First-principles data

- wurtzite mercury(II) telluride [P63mc]: Stillinger-Weber (force field) shear modulus (Hill average) 14.44 GPa, Young's modulus (Hill average) 38.89 GPa, elastic constant C11 62.66 GPa, elastic constant C12 33.64 GPa, elastic constant C13 30.60 GPa, elastic constant C33 65.69 GPa [observed: HgTe (F-43m): shear modulus = 14.7 GPa, Young's modulus = 39.4 GPa (290 K, Hill average from single-crystal stiffnesses)]
- GeSi5 [I-4m2]: HSE06@PBE theoretical band gap 1.08 eV
- La2MoN4V [P-6m2], +3% biaxial strain in the (0001) plane: WC density of states within about 0.2 eV of the Fermi level 0.423 states/eV per atom
- silver tetraiodobismuthate [Imma]: r²SCAN lattice constant a 8.686 Å, lattice constant b 8.820 Å, lattice constant c 12.62 Å, density 5.666 g/cm³, mean distance to the nearest neighbour 3.058 Å, shortest distance from I to its first shell of neighbours 3.008 Å
- hexagonal ReB2 [P63/mmc]: GGA-PBEsol density of states within about 0.2 eV of the Fermi level 0.207 states/eV per atom
- O4RuW [Cmmm], +2% biaxial strain in the (010) plane: GGA-PBEsol lattice constant a 6.893 Å, lattice constant b 6.778 Å, lattice constant c 2.834 Å, density 8.751 g/cm³, mean distance to the nearest neighbour 1.973 Å, shortest distance from Ru to its first shell of neighbours 1.989 Å
- Zn2SeTe [R3m], +1% uniaxial strain along [0001]: RPBE lowest optical phonon at the zone centre (negative if imaginary) 44.20 cm⁻¹
- BaO6SrZr2 [P-6m2]: GGA-PBEsol density 5.220 g/cm³, mean distance to the nearest neighbour 2.255 Å, lattice constant a 5.784 Å, lattice constant c 5.527 Å, mean distance from the O site to its 2 nearest neighbours 2.096 Å
- GeSiW [I4mm]: GGA-PBE volume 14.6 Å³ per atom
- B2 ruthenium monosilicide, +2% biaxial strain in the (001) plane: r²SCAN (remark: without LO-TO splitting) top optical phonon 211 cm⁻¹
- As2BrClZr2, 2D sheet: GGA-PBEsol energy of formation -1.03 eV per atom
- O6SnSr2Ti [P4/mmm]: rigid-ion Morse (force field) volume 12.8 Å³ per atom
- Ag2FTe2Y [Cmmm], on the lattice of Na2YTe2F: GGA-PBE density of states within about 0.2 eV of the Fermi level 0.167 states/eV per atom
- CHfNTi [P4/mmm]: GGA-PBE volume 11.2 Å³ per atom
- STe3W2 [P3m1]: rev-vdW-DF2 volume 23.3 Å³ per atom
- AgAuSn8 [C222], +0.75% biaxial strain in the (001) plane: SevenNet-l3i5 (machine-learned potential) energy relative to the unstrained cell 0.483 meV/atom, mean in-plane stress, positive in tension 0.383 GPa